First-principles data

tetragonal KLaZr2O6 in P4/mmm; r2SCAN meta-GGA; calculated minimum direct band gap: 3.802 eV
rock-salt LaAs in Fm-3m; DFT (PBE); mean atomic volume: 29.7 Å³ per atom [lab value: volume = 28.72 Å³/atom (diffraction)]
orthorhombic Sc2GaN3 in Immm; DFT (PBE); mean atomic volume: 11.0 Å³ per atom
anti-Ruddlesden-Popper Ca4Sb2O in I4/mmm, +1.6% biaxial strain in the (001) plane; DFT (PBEsol) (remark: doubtful); low-frequency dielectric constant: 25.2